Task: estimate the SevenNet-l3i5 (machine-learned potential) result for rhombohedral LiNbF6 (No. 148) (remark: doubtful).
Answer: average volume per atom 16 Å³ per atom

Task: estimate the DFT (PBE) result for trigonal Ti3CN2 (No. 164).
Answer: average volume per atom 10 Å³ per atom

Q: What does r2SCAN+rVV10 give for 1T-TiS2 (P-3m1)?
A: The average volume per atom is 19 Å³ per atom.
In experiments on it, the volume is 18.96 Å³/atom (diffraction).

Q: What does DFT (PBEsol) give for orthorhombic GeSc2SeTe3 (No. 44) (-0.75% (100) biaxial strain)?
A: The average volume per atom is 26 Å³ per atom.